Calculated properties

Zn<sub>2</sub>PN<sub>3</sub> (space group #36) (+2.4% uniaxial strain along [100], other dimensions held) was studied in DD-r2SCANH, where its theoretical band gap equals 4.48 eV. Experiment gives Zn2PN3 (Cmc21) an optical gap of 3.7 eV (at an unstated temperature, by diffuse reflectance spectroscopy, on a powder).

Within DFT-PBEsol, Tb<sub>2</sub>O<sub>2</sub>Te (space group #139) is found to have a theoretical band gap of 0.00 eV.

Rb<sub>2</sub>AuRhF<sub>6</sub> (space group #225) was studied in BLYP, where its theoretical band gap equals 0.63 eV.

Within TASK, InBiSe2 (space group R3m) (+0.5% uniaxial strain along [1-100]) is found to have a theoretical band gap of 0.78 eV.

Within DFT (r2SCAN), CoPt3Ni4 (space group Imm2) (-1% biaxial strain in the (100) plane) is found to have a theoretical band gap of 0.00 eV.

Within r2SCAN+rVV10, Sr<sub>2</sub>Pd<sub>3</sub>AgBi<sub>4</sub> (space group #115) is found to have a theoretical band gap of 0.00 eV.

MgAgCl<sub>3</sub> (space group #148) was studied in B3LYP, where its theoretical band gap equals 4.82 eV.

Within HSE06+D3, C16H4Br4N4 (space group P-1) is found to have a theoretical band gap of 2.28 eV.

Within B1WC, AsSbSeTe2 (space group R3m) (remark: doubtful) is found to have a theoretical band gap of 0.44 eV.

Within DFT-PBEsol, CaCrF<sub>5</sub> (space group #71) (remark: doubtful: it relaxed to a cell whose proportions differ from the given one's by over 8%) is found to have a theoretical band gap of 1.58 eV.

Within BEEF-vdW, C<sub>6</sub>HF<sub>5</sub>O (space group #9) (-2% uniaxial strain along [100]) is found to have a theoretical band gap of 2.97 eV.

Within hybrid DFT (HSE06), Rh4NiPtAl6 (space group C2/m) is found to have a theoretical band gap of 0.00 eV.

Within GW (G0W0 from PBEsol), In5Ga3S8 (space group Pm) is found to have a theoretical band gap of 1.71 eV.

Mg2AgAlS4 (space group Ama2) was studied in TPSS, where its theoretical band gap equals 1.62 eV.

ordered In<sub>0.5</sub>Al<sub>0.5</sub>BN<sub>2</sub> (space group #121) was studied in DFT-PBEsol, where its theoretical band gap equals 2.69 eV.

TaWMo<sub>4</sub>RhIr (space group #25) was studied in hybrid DFT (HSE06), where its theoretical band gap equals 0.00 eV.